Within vdW-DF-cx, 1T-NbTe2 [P-3m1] (remark: doubtful: it includes the strain energy of another functional's geometry) is found to have a formation energy of -0.4 eV per atom.

Within PBEsol, WSiC2 [R3m] is found to have a lattice constant a of 3.089 Å, a lattice constant c of 16.75 Å, a density of 8.489 g/cm³, a mean distance to the nearest neighbour of 1.927 Å, a shortest distance from W to its first shell of neighbours of 2.023 Å and a longest distance from W to its first shell of neighbours of 2.127 Å.

Mo2Co [Fm-3m] (under 5 GPa pressure) was studied in PBE, where its lattice constant a equals 5.690 Å, its density equals 9.043 g/cm³, its mean distance to the nearest neighbour equals 2.464 Å, its shortest distance from Co to its first shell of neighbours equals 2.464 Å, its longest distance from Co to its first shell of neighbours equals 2.464 Å and its change in volume equals -2.351 %.

SiO2 [Fd-3m] was studied in PBE+D3(BJ), where its volume equals 17 Å³ per atom. In experiments on it, the volume is 15.04 Å³/atom (diffraction).

Within HSE06@PBE, disilver sulfide [Cmcm] (-0.8% (001) biaxial strain) is found to have a computed smallest direct gap of 2.180 eV. Measurements on unstrained Ag2S (P21/c) find a band gap of 1.1 eV (approximate).

Hf3Zr3TiN7 [I4mm] (-1.2% (100) biaxial strain) was studied in PBE, where its density of states within about 0.4 eV of the Fermi level equals 0.342 states/eV per atom, its energy relative to the unstrained cell equals 5.780 meV/atom and its mean in-plane stress, positive in tension equals -6.584 GPa.

Al3As2Sb [Imm2] was studied in HSE06@PBE, where its computed smallest direct gap equals 1.674 eV.

Within PBEsol, MnAg [Pm-3m] (remark: not the ground state) is found to have a bulk modulus of 107 GPa.